Benchmark for 1T-LiTiS2

### Lattice constant a
| source | value | notes |
|---|---|---|
| LDA | 3.349 Å | calculated |
| PBEsol | 3.383 Å | calculated |
| expt. | 3.435 Å | filled CdI2 type |

### Volume
| source | value | notes |
|---|---|---|
| SevenNet-0 (machine-learned potential) | 15.96 Å³/atom | calculated |
| PBEsol | 15.24 Å³/atom | calculated |
| PET-OMat-S (machine-learned potential) | 15.95 Å³/atom | calculated |
| LDA | 14.73 Å³/atom | calculated |
| vdW-DF-cx | 15.73 Å³/atom | calculated |
| PBE | 15.89 Å³/atom | calculated |
| SevenNet-l3i5 (machine-learned potential) | 16.01 Å³/atom | calculated |
| expt. | 16.03 Å³/atom | diffraction |

### Lattice constant c
| source | value | notes |
|---|---|---|
| PBEsol | 6.154 Å | calculated |
| LDA | 6.066 Å | calculated |
| expt. | 6.195 Å | - |